Calculated properties

compound; symmetry; system; theory; calculated widest gap in the density of states around EF [eV]; calculated energy of the lowest unoccupied state relative to the highest occupied state [eV]; observed
ordered Sn0.25Ge0.125Si0.625; Cmm2, #35; neutral tin-on-germanium antisite defect (Sn_Ge), 32-atom simulation cell; HSE06@PBE; 0.543; 0.543; -
BaGaAlS4; P4/nbm; neutral Ga-on-Al antisite, 28-atom cell; DD-RSH-CAM; 4.696; 4.696; -
ordered Cd0.125Zn0.875O; Pmm2, #25; -; evGW0@PBEsol; 1.781; 1.781; -
Sn2Ge2AsO7; Cm; middle pair; DFT-HSE06; 0.389; 0.131; -
Pb5Sn3SeTe7; Cm, #8; neutral tin-site vacancy (V_Sn) (site 1 of 3), 48-atom simulation cell; DFT-r2SCAN; 0.734; 0.000; -
tetragonal perovskite SrHfO3; -; -; DFT-HSE06; 5.720; 5.720; SrHfO3 (cubic perovskite, Pm-3m): band gap = 6.1 eV
K2CrOF5; Cmcm; S substituting for F (site 2 of 3), 10% S; DFT-r2SCAN; 0.875; 0.875; -
post-perovskite MgGeO3; Cmcm, #63; substitutional lead on the magnesium site (Pb_Mg), 1/6 substitution; DFT-HSE06; 2.580; 2.580; undoped MgGeO3 (Pbca): optical gap = 5.68 eV (polycrystal, 295 K, diffuse reflectance)